Simulation summary

- rhombohedral HgSSe4Zn4 (space group R3m, No. 160): DFT (PBEsol) V/N 22.9 A^3/atom
- cubic BiNa3S4 (space group I-43m, No. 217): PBEsol+D3(BJ) V/N 21.2 A^3/atom
- YNi4In (space group F-43m): DFT (PBEsol) V/N 14.0 A^3/atom
- cristobalite-type boron phosphate (space group I-4, No. 82), pressure: 4 GPa: MS2 V/N 9.9 A^3/atom [measured: BPO4 (I-4) at ambient pressure: volume 10.38 Å³/atom (diffraction)]
- tetragonal Na2Se4SiZn (space group I-4, No. 82): DFT (LDA) V/N 24.2 A^3/atom
- tetragonal AuCuSn (space group I4/mmm, No. 139): vdW-DF3-opt2 V/N 18.3 A^3/atom
- rhombohedral AlGaMg3O6 (space group R3m, No. 160): MACE-MPA-0 (machine-learned potential) V/N 11.3 A^3/atom
- cubic nickel orthosilicate (Ni2SiO4) (space group Fd-3m, No. 227), +0.8% (110) biaxial strain: hybrid DFT (HSE06) V/N 9.4 A^3/atom [measured: unstrained Ni2SiO4 (Fd-3m): volume 9.30 Å³/atom (296 K, diffraction)]
- hexagonal In2IrMg4Ni (space group P-6m2, No. 187): r²SCAN+rVV10 V/N 18.7 A^3/atom
- rhombohedral Cl6PdSr (space group R-3, No. 148): DFT (r2SCAN) V/N 26.0 A^3/atom
- monoclinic Ba2Cu2SSeTe (space group Cm, No. 8), +2% (001) biaxial strain: hybrid DFT (HSE06) V/N 26.8 A^3/atom
- tetragonal Ag2Ru5 (space group I4/mmm, No. 139): DFT (PBEsol) V/N 14.3 A^3/atom
- cubic CuSi (space group Pm-3m, No. 221): rSCAN V/N 13.3 A^3/atom
- tetragonal CdF6Tl2Zn (space group P4/mmm, No. 123), +2.4% (001) biaxial strain: r²SCAN+SOC V/N 16.1 A^3/atom
- rhombohedral BiNaSeTe (space group R3m, No. 160): DFT (PBEsol) V/N 29.1 A^3/atom
- tetragonal Pt5Ti3 (space group P4/mmm, No. 123): DFT (r2SCAN) V/N 15.6 A^3/atom [measured: Pt5Ti3 (Ibam): volume 15.21 Å³/atom (diffraction)]
- WHf3S8 (space group P-6m2): r²SCAN+rVV10 V/N 21.1 A^3/atom
- tetragonal FeIr2Rh (space group I-4m2, No. 119), pressure: 4 GPa: hybrid DFT (HSE06) V/N 13.5 A^3/atom
- CsCl-type MnNi: DFT (PBEsol) V/N 11.8 A^3/atom [measured: volume 13.23 Å³/atom (diffraction)]
- monoclinic CClO2Pb (space group C2/m, No. 12), -1% (010) biaxial strain: MACE-MPA-0 (machine-learned potential) V/N 17.5 A^3/atom
- orthorhombic As4Ga5P (space group Imm2, No. 44): hybrid DFT (HSE06) V/N 22.4 A^3/atom
- 4Hb-tantalum disulfide (space group P6_3/mmc, No. 194), +1% (0001) biaxial strain: rVV10 V/N 20.1 A^3/atom [measured: unstrained TaS2 (Fmm2): volume 35.06 Å³/atom (diffraction)]
- hexagonal AuGeSc (space group P6_3mc, No. 186): MACE-MPA-0 (machine-learned potential) V/N 18.9 A^3/atom [measured: volume 18.34 Å³/atom (diffraction)]
- orthorhombic Sn5Zn (space group Cmmm, No. 65): DFT (r2SCAN) (remark: doubtful: it relaxed to a cell whose proportions differ from the given one's by over 8%) V/N 25.7 A^3/atom